Calculated properties

Task: estimate the PET-OMat-S (machine-learned potential) result for orthorhombic TiSnS4 (110) (space group Imma, no. 74) (slab thickness = 7.6 Å).
Answer: E_surf 0.3 J/m^2

Task: estimate the PET-OMat-S (machine-learned potential) result for trigonal In2NP (11-20) (space group P3m1, no. 156) (slab thickness = 3.9 Å).
Answer: E_surf 0.4 J/m^2

Q: What does PET-OMat-S (machine-learned potential) give for hcp Ru (10-10) (space group P63/mmc, no. 194) (slab thickness = 14.1 Å)?
A: The E_surf is 2.8 J/m^2.

Q: What does PBE give for trigonal Al2BAs3 (space group P3m1, no. 156)?
A: The a is 3.843 Å, the c-axis lattice parameter is 9.574 Å, the density is 3.927 g/cm3, the average distance from each atom to its closest neighbor is 2.287 Å and the minimum interatomic distance is 2.089 Å.

Task: estimate the LDA result for a freestanding sheet of 2H-MoTe2 (space group P63/mmc, no. 194) (1L nanosheet).
Answer: cleavage energy Ecl 0.2 J/m^2

Task: estimate the PBEsol result for a P substitutional on S (PS) in rhombohedral Zn2SSe (space group R3m, no. 160) (dopant: P, 25%).
Answer: a 3.891 Å, c-axis lattice parameter 19.02 Å, doped-site bond distance d_avg, averaged over the 4 nearest neighbours 2.302 Å and relative change in volume per atom -0.024 %

Task: estimate the HSE06 result for monoclinic MgMnSeTe (space group Pm, no. 6).
Answer: largest local spin magnetic moment μ_spin 4.455 μ_B

Task: estimate the PBEsol result for a sheet of ZrSeTe (under -2% of biaxial strain in its plane).
Answer: electron work function 5.0 eV

Q: What does HSE06@PBE give for triclinic LiAg3C2O6 (space group P1, no. 1)?
A: The calculated bandgap is 2.3 eV.

Task: estimate the PBE result for body-centered cubic K (111) (slab thickness = 13.6 Å).
Answer: average distance from each atom to its closest neighbor 4.454 Å, film thickness measured between the outermost atomic centers 11.76 Å and minimum interatomic distance 4.441 Å

Task: estimate the r2SCAN result for orthorhombic TaMo2ReS8 (space group Pmm2, no. 25).
Answer: calculated widest DOS gap near the Fermi level EF 0.758 eV and calculated energy separation between the highest filled and lowest empty states 0.758 eV

Q: What does r2SCAN+D4 give for CuAg3Br4 (space group P-43m)?
A: The cell volume per atom is 28 Å^3/atom.

Q: What does PBEsol give for tetragonal SnIrO4 (space group I41md, no. 109)?
A: The formation energy is -1.3 eV/atom.

Q: What does PBEsol give for B2 CoSi (remark: doubtful: the average over energy may be far from the value at the Fermi level itself, and can even change the other way)?
A: The near-Fermi-level density of states (DOS, window half-width ≈ 0.4 eV) is 0.684 states/eV per atom and the spin polarisation near the Fermi level is -34.30 %.

Task: estimate the LDA result for a freestanding sheet of orthorhombic Ge2SSe (space group Pmc21, no. 26) (1L nanosheet).
Answer: VBM depth below vacuum 4.8 eV
As measured, Ge2SSe (alloy, Pnma) has an ionisation energy of 5.6 eV (XPS).

Task: estimate the PET-MAD-S 1.6 (machine-learned potential) result for the (110) surface of TaTe4 (space group P4/mcc) (9.4 Å film).
Answer: E_surf 0.1 J/m^2

Q: What does LAK give for a neutral N vacancy defect (VN) (next to 1 Ge and 3 Sn) in cubic GeSn5N8 (space group F-43m, no. 216) (28-atom supercell, referenced to the pure elements) (remark: doubtful: it includes the strain energy of another functional's geometry)?
A: The ΔEf is 1.9 eV.

Q: What does LDA give for rock salt NbC (space group Fm-3m, no. 225)?
A: The near-Fermi-level density of states (DOS, window half-width ≈ 0.4 eV) is 0.371 states/eV per atom.

Q: What does PBEsol give for the (10-10) surface of ScAlN2 (space group R-3m) (5.3 Å film)?
A: The calculated bandgap is 0.8 eV.

Q: What does r2SCAN give for neutral N on the C site (NC) in cubic Hf4CN3 (space group Pm-3m, no. 221) (32-atom supercell, referenced to the pure elements)?
A: The ΔEf is -1.3 eV.

Task: estimate the MS2 result for a sheet of InGaTe2 (remark: doubtful: it includes the strain energy of another functional's geometry).
Answer: enthalpy of mixing from the two-dimensional end members GaTe and InTe of the same structure type 10.97 meV per atom

Task: estimate the WC result for trigonal InGaAlP3 (11-20) (space group P3m1, no. 156) (slab thickness = 5.9 Å).
Answer: electron affinity (EA) 4.9 eV

Task: estimate the PBE result for trigonal GaAlNAs (11-20) (space group P3m1, no. 156) (slab thickness = 3.6 Å).
Answer: calculated bandgap 2.3 eV

Task: estimate the PBEsol result for monoclinic Ge2Sb2Te5 (space group Cm, no. 8).
Answer: density 6.334 g/cm3, average distance from each atom to its closest neighbor 2.848 Å, a 13.36 Å, b-axis lattice constant 6.010 Å, c-axis lattice parameter 9.435 Å and conventional unit-cell parameter β 134.7 °
Experimentally, Ge2Sb2Te5 (trigonal, P-3m1) has a density of 6.35 g/cm³ (single crystal, X-ray density).